First-principles data

| Crystal | Symmetry | Case | Method | V/N [Å3/atom] | measured |
|---|---|---|---|---|---|
| Ni2CuSn | P3m1, no. 156 | (0001) biaxial strain, ε = -3% | r2SCAN | 12.5 | unstrained Ni2CuSn (Fm-3m): volume = 13.05 Å³/atom (diffraction) |